Calculated properties

## Al3PAs2 (space group P3m1, No. 156), (0001) plane strained biaxially by -2.4%
PBE+D3(BJ) results
energy difference ΔE with respect to the unstrained lattice: 14.09 meV/atom
average in-plane stress (tensile positive): -4.403 GPa

## CuSiSb2 (space group P4/mmm, No. 123), under 2 GPa pressure
rSCAN results
calculated band-gap energy: 0.00 eV

## gray tin (Sn)
GGA-PBE results
electronic density of states near the Fermi level (within about 0.2 eV): 0.082 states/eV per atom
G_VRH: 20.75 GPa
modulus of elasticity (Hill average): 51.75 GPa
second-order elastic constant C11: 53.99 GPa
second-order elastic constant C12: 24.18 GPa
second-order elastic constant C44: 25.89 GPa
experimental value: C11 69 GPa (cubic, single crystal), C12 29.3 GPa (semiconducting form), C44 36.2 GPa (gray tin); Sn (tetragonal, I41/amd): shear modulus 18.4 GPa; Sn (β, I41/amd): Young's modulus 50 GPa

## SnSi3C2Ge2 (space group Pmm2)
PW91+SOC results
electronic density of states near the Fermi level (within about 0.2 eV): 0.270 states/eV per atom

## β-In2Se3
r2SCAN+D3(BJ) results
volume: 25.5 Å³/atom
experimental value: volume 27.85 Å³/atom (diffraction)

## Sc2YN3 (space group I4/mmm)
GGA-PBE results
remark: doubtful: the gap is so narrow that the bands may be crossed or inverted
calculated minimum direct band gap: 0.325 eV

## VCu2Sn (space group Ama2)
MACE-MPA-0 (machine-learned potential) results
minimum optical phonon frequency ω_min at the Γ point (imaginary modes negative): 66.41 cm⁻¹

## MnPt3 (space group Pm-3m, No. 221), lattice parameters set to MnCo3 values
r2SCAN meta-GGA results
remark: doubtful
mean Fermi velocity ⟨vF⟩: 5.584 10⁵ m/s